DFT results

We ran r2SCAN on hexagonal Tl₂CaP₂ (P6₃/mmc, No. 194) and found that its formation energy is -0.46 eV/atom.
When rhombohedral Au₃Cs₃As₂ (R3̄m, No. 166) is calculated with HSE06, the calculated least direct gap is 1.91 eV.
We ran r2SCAN on triclinic CdRbGeAs₂ (P1̄, No. 2) and found that its volume is 28.1 Å³/atom. As measured, it has a volume of 27.30 Å³/atom (173 K, diffraction).
When orthorhombic strontium carbonate (SrCO₃) (Pmn2₁, No. 31) is calculated with the learned potential PET-MAD, at its own relaxed structure and not DFT's, the volume by a learned potential is 13.03 Å³ per atom, the formation energy by a learned potential is -2.482 eV per atom and the energy above rivals by a learned potential is 69 meV per atom. Experiment gives SrCO3 (Pnma) a volume of 12.84 Å³/atom (diffraction) and a formation enthalpy of -1220.1 kJ/mol (298 K).
When tetragonal SnTl₂Se₅ (I4/mcm, No. 140) is calculated with r2SCAN, the net magnetic moment is 0.00 μB/atom.
When rhombohedral Y₂Li₃As₂P (R3̄m, No. 166) is calculated with r2SCAN+rVV10, the density is 4.24 g/cm³, the energy above competing phases is 9 meV/atom, the cohesive energy is 4.24 eV/atom and the states at Fermi level is 0.04 per eV per atom.
We ran r2SCAN on rhombohedral VCr₃MgS₈ (R3m, No. 160) and found that its net magnetic moment is 0.69 μB/atom.
We ran PBEsol+DMFT at 600 K, paramagnetic on cubic TiAcO₃ (Pm3̄m, No. 221) (double counting: following, kelvin: 600) and found that its paramagnet's gap by DMFT is 0.0 eV, its mass enhancement by DMFT is 1.7, its electronic heat capacity coefficient γ by DMFT, per formula unit is 7.9 mJ/(mol K²), its paramagnet's largest lasting local moment along one axis by DMFT is 0.3 μB and its largest instantaneous local moment along one axis by DMFT is 1.35 μB.
We ran PBE on tetragonal strontium yttrium tantalate (Sr₂YTaO₆) (I4/m, No. 87) and found that its density is 6.23 g/cm³, its energy above competing phases is 17 meV/atom and its cohesive energy is 6.59 eV/atom.
We ran r2SCAN on cubic GaNiMn₂ and found that its volume is 12.9 Å³/atom.
When triclinic Li₅O₄B (P1, No. 1) is calculated with HSE06, the calculated band gap is 6.15 eV.
We ran r2SCAN on tetragonal In₂W₁₅Ti₃ (P4/mmm, No. 123) (without spin polarization) and found that its bulk modulus is 221 GPa.
We ran r2SCAN on triclinic HfAsO₄Cl (P1̄, No. 2) and found that its volume is 16.9 Å³/atom.
We ran r2SCAN on orthorhombic sodium monophosphide (NaP) (C222₁, No. 20) and found that its volume is 24.2 Å³/atom. As measured, NaP (P212121) has a volume of 21.60 Å³/atom (diffraction).
When KAg2MoF6 (R-3) is calculated with r2SCAN+U, the formation energy is -2.20 eV/atom.
We ran PBE on hexagonal Mo₃Ta₂B₄ (P6̄m2, No. 187) and found that its density is 11.20 g/cm³, its energy above competing phases is 65 meV/atom, its cohesive energy is 7.25 eV/atom and its states at Fermi level is 0.41 per eV per atom.
When rhombohedral Co₉FeGe₂₀ (R3̄m, No. 166) is calculated with r2SCAN, the largest atomic moment is 2.18 μB, the magnetisation is 0.00 T, the size of the spin polarisation at Fermi level is 0.0 % and the lead of parallel spins over the best other order is -23 meV per magnetic atom.
When tetragonal ordered ZnTe₀.₆S₀.₄ (I4̄m2, No. 119) is calculated with r2SCAN+rVV10, the net magnetic moment is 0.00 μB/atom.
When orthorhombic WCsO₂N (Pbcm, No. 57) is calculated with r2SCAN, the density is 5.66 g/cm³, the energy above competing phases is 21 meV/atom and the cohesive energy is 5.61 eV/atom.
When monoclinic iodic anhydride (I₂O₅) (P2₁/c, No. 14) is calculated with r2SCAN+rVV10, the volume is 15.0 Å³/atom.
When NaFe2OsO6 (R3) is calculated with r2SCAN, the formation energy is -1.51 eV/atom.
When RbOsO3 (P-6m2) is calculated with r2SCAN, the largest atomic moment is 0.77 μB, the magnetisation is 0.00 T and the lead of parallel spins over the best other order is -96 meV per magnetic atom.
We ran a fit to the RPA's screening (on r2SCAN's bands) on orthorhombic Be₂CaNaF₇ (Pna2₁, No. 33) and found that its inverse range of the screening is 1.44 Å⁻¹.
When orthorhombic UCr₂SrO₆ (Pmn2₁, No. 31) is calculated with r2SCAN, the net magnetic moment is 0.20 μB/atom.
We ran r2SCAN on tetragonal Rh₂SrSi₂ (I4/mmm, No. 139) and found that its volume is 18.0 Å³/atom.
We ran r2SCAN on tetragonal ScDy₂S₃ (I4/mmm, No. 139) and found that its volume is 19.9 Å³/atom.
When tetragonal V₂KF₆ (P4/mmm, No. 123) is calculated with r2SCAN+U, the volume is 14.3 Å³/atom.
When cubic ordered Cs₀.₅Li₀.₅Pb (Fd3̄m, No. 227) is calculated with PBE, the formation energy is -0.24 eV/atom.
When hexagonal Al₆Pd₃Ce (P6/mmm, No. 191) is calculated with PBE, the density is 5.93 g/cm³, the energy above competing phases is 157 meV/atom, the cohesive energy is 4.19 eV/atom and the states at Fermi level is 0.72 per eV per atom.
We ran PBE on cubic caesium hexafluorotantalate (CsTaF₆) (Fm3̄m, No. 225) and found that its formation energy is -3.30 eV/atom.
We ran r2SCAN on cubic magnesium dihydride (MgH₂) (Fd3̄m, No. 227) and found that its net magnetic moment is 0.00 μB/atom.
We ran r2SCAN on rhombohedral TmNaTe₂ (R3̄m, No. 166) (remark: 4f moments left out) and found that its net magnetic moment is 0.00 μB/atom.